PbSe (Cmcm) was studied in rev-vdW-DF2, where its volume per atom equals 28.7 Å3/atom. Experimentally, PbSe (Fm-3m) has a volume of 28.45 Å³/atom (120 K, diffraction). β-tungsten diphosphide (applied [100]–[001] shear of +3.6%) was studied in TM, where its electronic density of states near the Fermi level (within about 0.2 eV) equals 0.181 states/eV per atom. Within DFT-r2SCAN, cubic potassium hexafluoroaluminate (K$_3$AlF$_6$) (Fm-3m) ((001) biaxial strain, ε = -2%) is found to have an energy difference ΔE with respect to the unstrained lattice of 6.165 meV atom⁻¹ and an average in-plane stress (tensile positive) of -2.797 GPa. Within DFT (LDA), trigonal sulfur (S) (P3$_1$21) (remark: doubtful: it relaxed to a cell whose proportions differ from the given one's by over 8%) is found to have a minimum optical phonon frequency ω$_{min}$ at the Γ point (imaginary modes negative) of 168.8 cm^-1. orthorhombic CoAgInBi (Pmn2$_1$) (uniaxial strain ∥ [100]: -0.75%) was studied in PET-OMat-S (machine-learned potential), where its volume per atom equals 21.1 Å3/atom. Within PET-MAD-S 1.6 (machine-learned potential), monoclinic Ag$_2$HgSnS$_2$Te$_2$ (C2) is found to have a B$_0$ of 43 GPa. cubic Ti$_4$Nb$_4$Ta$_4$CoCu$_3$ (P-43m) was studied in DFT-PBEsol, where its volume per atom equals 15.6 Å3/atom. monoclinic Cs$_2$NiRhS$_4$ (P2/c) (uniaxial strain ∥ [010]: -1%) was studied in DFT-r2SCAN, where its a-axis length equals 7.752 angstrom, its lattice constant b equals 7.371 angstrom, its unit-cell edge length c equals 6.417 angstrom, its mass density equals 5.209 g/cm^3, its mean NN distance equals 2.627 angstrom and its shortest Cs–neighbor distance in the first coordination shell equals 3.326 angstrom. Within PBEsol+D3(BJ), Mg2Hg2SSe3 (P3m1) (on the lattice of Mg2Cd2SSe3) (remark: doubtful: the gap is so narrow that the bands may be crossed or inverted) is found to have a theoretical E$_g$ (direct) of 0.079 eV. hexagonal Mn$_5$Ge$_3$ (P6$_3$/mcm) was studied in DFT (LDA), where its net magnetic moment μ equals 1.44 μB per atom. Experimentally, it has a saturation moment per atom of 1.56 μB (Mn5Si3 type). Within EAM (force field), rhombohedral Zr$_2$Co$_3$Ni (R-3m) is found to have a volume per atom of 13.8 Å3/atom. InGa2BAs4 (P-4m2) was studied in WC (remark: doubtful: the gap is so narrow that the bands may be crossed or inverted), where its theoretical E$_{gap}$ equals 0.12 eV. tetragonal scandium dioxide (ScO$_2$) (P4$_2$/mnm) was studied in RPA@r2SCAN, where its formation energy from the elements equals -2.73 eV per atom. Within DFT-r2SCAN, orthorhombic Mg$_2$Zn$_3$S$_2$Se$_3$ (Imm2) is found to have a B$_0$ of 63 GPa. Within DFT-HSE06, rhombohedral Ba$_2$IrAl (R3m) is found to have an electronic density of states near the Fermi level (within about 0.2 eV) of 0.822 states/eV per atom, a mean Fermi speed of 2.917 10⁵ m/s, a Hill shear modulus of 5.01 GPa, an E$_{Hill}$ of 13.85 GPa, an elastic stiffness constant C$_{11}$ of 46.75 GPa and an elastic stiffness constant C$_{12}$ of 29.07 GPa. Within DFT-PBEsol, Cu4ZnCdSi2S4Se4 (P1) is found to have a directionally averaged hole effective mass (harmonic mean) of 0.349 m_e. Co3Ag2Cu2 (I4mm) was studied in v2-sregTM, where its electronic density of states near the Fermi level (within about 0.2 eV) equals 0.542 states/eV per atom, its spin polarisation in the vicinity of the Fermi level equals -52.49 % and its highest spin moment of any atom equals 1.846 Bohr magnetons. Within PET-OMat-S (machine-learned potential), tetragonal Nb$_4$P$_5$ (I4/m) ((001) biaxial strain, ε = -0.5%) is found to have a volume per atom of 17.1 Å3/atom. orthorhombic Ta$_2$Mn$_2$Cr$_3$Ru (Pmmm) was studied in DFT (LDA) (remark: doubtful), where its electronic density of states near the Fermi level (within about 0.2 eV) equals 0.875 states/eV per atom, its spin polarisation in the vicinity of the Fermi level equals 33.02 % and its highest spin moment of any atom equals 2.553 Bohr magnetons. Within N12, Fe2CoB2 (Immm) (at 5 GPa) is found to have a net magnetic moment μ of 0.70 μB per atom. rhombohedral In$_2$CO (R-3m) ((0001) biaxial strain, ε = +1.6%) was studied in DFT-r2SCAN, where its electronic density of states near the Fermi level (within about 0.2 eV) equals 0.094 states/eV per atom, its energy difference ΔE with respect to the unstrained lattice equals 5.959 meV atom⁻¹ and its average in-plane stress (tensile positive) equals 4.128 GPa. Within DFT-r2SCAN, SrCaO2 (P-3m1) (P-3m1 order with 12% unlike pairs) is found to have an energy difference ΔE with respect to the P-3m1 arrangement having 25% dissimilar-atom pairs of 0.546 meV atom⁻¹. Within DFT-r2SCAN, tetragonal BaAl$_2$HfO$_6$ (I-42m) is found to have an average electron effective mass of 1.61 m_e. Within GLLB-SC, monoclinic lithium orthovanadate (Li$_3$VO$_4$) (P2/c) is found to have a theoretical E$_g$ (direct) of 3.925 eV. Experiment gives Li3VO4 (Pmn21) an optical gap of 3.87 eV (single crystal, UV-visible transmission edge).